Simulation summary

According to HSE, ordered W0.5Mo0.5S2 (space group Pmma, no. 51) has a calculated VBM–CBM gap of 1.45 eV. Experiment gives W0.5Mo0.5S2 (alloy, P63/mmc) a band gap of 1.4 eV (photoluminescence at ambient conditions).
According to r²SCAN, the (20-1) surface of ordered Hf1.5Zr0.5N (space group C2/m, no. 12) has a work function Φ of 3.45 eV.
According to r²SCAN, MgP4Si2Zn (space group I-4, no. 82) has an ε_∞ (r2SCAN) of 8.63.
According to r2SCAN, against HSE06's band edges, N on O's site in PbGe2O5 (space group P21/c) has an E_C − E_D of 3.58 eV, an acceptor transition level relative to the valence band maximum of 1.30 eV and a depth of the deepest nitrogen defect level of 1.30 eV.
According to r2SCAN+rVV10, vanadium(II) selenide (space group P63/mmc, no. 194) (ISPIN = 1) has a cell volume per atom of 15.4 Å3/atom. In the lab, VSe (P63/mmc) shows a volume of 16.59 Å³/atom (diffraction).
At the r²SCAN level, Ca2Mo2O12RbRe (space group C2/c, no. 15) shows a ΔE_f of -2.45 eV atom⁻¹.
At the r²SCAN level, ordered Hf0.5Zr0.5O2 (space group P21, no. 4) shows a mass per unit volume of 8.20 g cm⁻³, a signed distance to the hull of all other phases (positive above) of 19 meV per atom and a cohesive energy (E_coh) of 7.66 eV atom⁻¹.
According to r²SCAN, C6CuHf15N10 (space group Im-3m, no. 229) (ISPIN = 1) has a ΔE_f of -1.48 eV atom⁻¹.
According to r²SCAN, CuNi40IrTe32 (space group Pm) has a ΔE_f of -0.16 eV atom⁻¹.
At the r²SCAN level, barium copper tin sulfide (space group Ama2, no. 40) shows a total magnetic moment per atom of 0.00 μB/atom.
According to r2SCAN+rVV10, C2Cl6NTa6 (space group C2/m, no. 12) has a ΔE_f of -1.09 eV atom⁻¹.
At the r2SCAN+rVV10 level, Br3PtS4SbSi (space group P-1, no. 2) shows a total magnetic moment per atom of 0.00 μB/atom.
At the HSE level, AlInSiTe4 (space group I222, no. 23) shows a calculated minimum direct band gap of 1.75 eV and a calculated band gap including spin-orbit coupling of 1.51 eV.
At the G₀W₀@r2SCAN, with spin-orbit coupling where it matters, at 300 K level, Al2As2Ca (space group P63/mmc, no. 194) (start: r²SCAN, carriers: holes) shows a DOS mass of holes m_dh from G0W0 quasiparticle bands of 0.36 m_e.
According to r²SCAN, Ba7Ge2S6 (space group Imm2, no. 44) has a total magnetic moment per atom of 0.00 μB/atom.
At the r²SCAN level, ScFe (space group Pm-3m) shows a ΔE_f of 0.12 eV atom⁻¹.